Computed values

magnesium cadmium zinc oxide (Mg<sub>6</sub>CdZnO<sub>8</sub>) (Cmmm), neutral hydrogen interstitial (H<sub>i</sub>), 32-atom cell, from the pure elements by r2SCAN+rVV10 => E<sub>f</sub> 3.1 eV
GaTe (gallium monotelluride) (R-3m) by HSE06+D3 => theoretical E<sub>g</sub> (direct) 1.246 eV [observed: GaTe (P63/mmc): smallest direct gap = 1.45 eV (film, optical transmission)]
AsBa<sub>3</sub>Na<sub>3</sub>Sb<sub>2</sub>(10-10) surface (P-62m), 21.6 Å film by HSE06 => theoretical E<sub>g</sub> (direct) 1.009 eV
B<sub>3</sub>CNb<sub>8</sub> (C2/m) by r2SCAN => formation energy from the elements -0.4 eV per atom